Calculated properties

## Re2PbO8 in P-3m1
DFT-HSE06 results
calculated minimum direct energy gap: 5.13 eV

## Ga3NaN3H in P3m1
DFT-HSE06 results
calculated minimum direct energy gap: 2.70 eV
mass density: 4.90 g/cm³
energy above the convex hull of competing phases: 45 meV atom⁻¹

## Al2MgSiP4 in Pmn21
DFT-HSE06 results
calculated minimum direct energy gap: 2.69 eV

## Ta2O5 in C2
DFT-HSE06 results
calculated minimum direct energy gap: 4.47 eV
mass density: 7.62 g/cm³
energy above the convex hull of competing phases: -121 meV atom⁻¹
measured: Ta2O5 (Amm2): band gap = 4.0 eV (powder, diffuse reflectance); Ta2O5 (rhombic): density = 8.2 g/cm³

## SrGe2O5 in Pbam
DFT-HSE06 results
calculated minimum direct energy gap: 4.27 eV
mass density: 5.62 g/cm³
energy above the convex hull of competing phases: 59 meV atom⁻¹

## α-Ga4GeO8 in C2/m
DFT-HSE06 results
calculated minimum direct energy gap: 4.27 eV
calculated E_g^SOC: 4.25 eV

## MgBi2O6 in P321
DFT-HSE06 results
calculated minimum direct energy gap: 1.76 eV
calculated E_g^SOC: 1.79 eV
measured: MgBi2O6 (P42/mnm): optical gap = 1.61 eV (diffuse reflectance)

## Ge2O3F2 in C2/c
DFT-HSE06 results
calculated minimum direct energy gap: 3.70 eV
calculated E_g^SOC: 3.69 eV

## PbK4Ge3 in P-43n
DFT-HSE06 results
calculated minimum direct energy gap: 1.38 eV

## AuCa2P in R-3m
DFT-HSE06 results
calculated minimum direct energy gap: 1.09 eV
mass density: 4.69 g/cm³
energy above the convex hull of competing phases: 91 meV atom⁻¹

## Be2GeO4 in R-3
DFT-HSE06 results
calculated minimum direct energy gap: 6.25 eV
calculated E_g^SOC: 6.25 eV
mass density: 3.90 g/cm³
energy above the convex hull of competing phases: -24 meV atom⁻¹
measured: density = 3.868 g/cm³ (R-3)

## AgTiO5As in Pna21
DFT-HSE06 results
calculated minimum direct energy gap: 4.08 eV

## hexagonal TiBaO3
r²SCANh results
calculated minimum direct energy gap: 3.09 eV
calculated E_g^SOC: 3.09 eV
mass density: 5.91 g/cm³
energy above the convex hull of competing phases: 7 meV atom⁻¹
measured: density = 5.806 g/cm³ (hexagonal); TiBaO3 (P4mm): smallest direct gap = 3.05 eV (298 K, optical absorption); TiBaO3 (tetragonal perovskite): band gap = 3.2 eV (approximate value)

## ordered In0.2Al0.8As in I-4
DFT-HSE06 results
calculated minimum direct energy gap: 2.41 eV

## CuZnAuSiTe4 in I-4
HSE06+D3 results
calculated minimum direct energy gap: 0.92 eV
energy above the convex hull of competing phases: 38 meV atom⁻¹

## RaIn4Se7 in Pc
DFT-HSE06 results
calculated minimum direct energy gap: 1.92 eV

## SnMgF6 in R-3
DFT-HSE06 results
calculated minimum direct energy gap: 7.80 eV

## Cu3O2 in Cmmm
DFT-HSE06 results
calculated minimum direct energy gap: 2.04 eV
mass density: 4.62 g/cm³
energy above the convex hull of competing phases: 12 meV atom⁻¹

## Zn2RbN2O2F7 in C2/m
HSE06+D3 results
calculated minimum direct energy gap: 3.50 eV
mass density: 3.81 g/cm³
energy above the convex hull of competing phases: 31 meV atom⁻¹

## TiFeGdPbO6 in Pc
DFT-HSE06 results
calculated minimum direct energy gap: 2.72 eV
calculated E_g^SOC: 2.60 eV

## AlBeSiO3N in P21/m
DFT-HSE06 results
calculated minimum direct energy gap: 6.68 eV

## ordered Mg0.5Zn0.5F2 in Cmmm
DFT-r2SCAN results
calculated minimum direct energy gap: 5.81 eV

## GdCuO2 in Pnma
DFT-HSE06 results
calculated minimum direct energy gap: 3.66 eV
calculated E_g^SOC: 3.65 eV

## ordered Cd0.5Zn0.5Sb in P21/c
DFT-HSE06 results
calculated minimum direct energy gap: 0.77 eV